| crystal | space group | system | functional | theoretical smallest direct gap [eV] | experimental value |
|---|---|---|---|---|---|
| chalcopyrite ZnSnAs2 | I-42d | (110) surface, 10.3 Å film | HSE06 | 1.069 | bulk ZnSnAs2 (I-42d): band gap 0.65 eV |
| As2O3 | P21/c | - | HSE06@PBE | 4.612 | As2O3 (monoclinic, P21/c): band gap 4.0 eV |
| Rb2CO3 | P63/mcm | - | PBE0@PBE | 6.459 | - |
| SnSiO4 (110) | C2221 | film thickness 15.3 Å | PBEsol | 2.755 | - |